First-principles data

Ga4Al3As7 [Cm] / GFN1-xTB (tight binding) / volume per atom: 23 A^3/atom
BNi4Y [No. 191], -1.5% [11-20] uniaxial strain / GGA-PBEsol / volume per atom: 12 A^3/atom
Co8MoTa2Ti [No. 156] / GGA-PBEsol / volume per atom: 12 A^3/atom
Al5CoCu [No. 8], +1.2% [010] uniaxial strain / GGA-PBEsol / volume per atom: 14 A^3/atom
CsCl-type CoFe, +2.4% [001] uniaxial strain / DFT-LDA / volume per atom: 11 A^3/atom; vs experiment: unstrained CoFe (Pm-3m): volume 11.66 Å³/atom (diffraction)
HfZrTi2N4 [Fmmm] / r2SCAN meta-GGA / volume per atom: 11 A^3/atom
Ge5N8Sn [No. 166], -2.4% (11-20) biaxial strain / GGA-PBEsol / volume per atom: 10 A^3/atom
H12N6NiO4 [No. 12], +1.2% [010] uniaxial strain / rev-vdW-DF2 / volume per atom: 8 A^3/atom